[PBEsol] TaCo₂B₄ in Immm, orthorhombic: formation energy from the elements = -0.59 eV per atom
[r²SCAN] CaCdAl₄Ge₂ in R3̄m, rhombohedral: mean density of states in a window of roughly ±0.2 eV centred on EF = 0.184 states/eV per atom
[MS-PBEl] KCo₂S₂ in I4/mmm, tetragonal (remark: doubtful: it includes the strain energy of another functional's geometry): formation energy from the elements = -0.59 eV per atom
[r²SCAN] Zr₂MoGe₂ in P4/mbm, tetragonal, on the lattice of Ti2MoGe2: mean NN distance = 2.513 angstrom, average of the 6 shortest interatomic distances from the Zr site = 2.648 angstrom
[SCAN] Cu₂MnGeS₄ in I4̄2m, tetragonal, +2% biaxial strain in the (001) plane: highest spin moment of any atom = 4.341 μB, total energy per atom referenced to zero strain = 4.068 meV per atom, mean in-plane stress σ∥ (positive = tensile) = 1.927 GPa [measured: unstrained Cu2MnGeS4 (Pmn21): ordered moment = 4.3 μB (for Mn, neutron diffraction)]
[HSEsol] SnGeS₂Se₂, nanosheet: calculated bandgap = 1.05 eV
[SevenNet-l3i5 (machine-learned potential)] OsAsP in P2/m, monoclinic: average volume per atom = 16.1 A^3/atom
[PBEsol] In3Ga3P2As4 in P3m1: formation energy from the elements = -0.23 eV per atom
[PBEsol] HfVSi4C6 in Cm: magnetic moment = 0.07 μB per atom
[PET-OMAD-S+D3(BJ) (machine-learned potential)] SnBiSe₃ in R3̄, rhombohedral: average volume per atom = 26.5 A^3/atom
[TASK] Hf₃MoCo₂Ge₃ in Amm2, orthorhombic: mean density of states in a window of roughly ±0.2 eV centred on EF = 0.464 states/eV per atom
[revTPSS] Ba₂TiTaO₆ in Fm3̄m, cubic, at 4.5 GPa: mean density of states in a window of roughly ±0.2 eV centred on EF = 0.207 states/eV per atom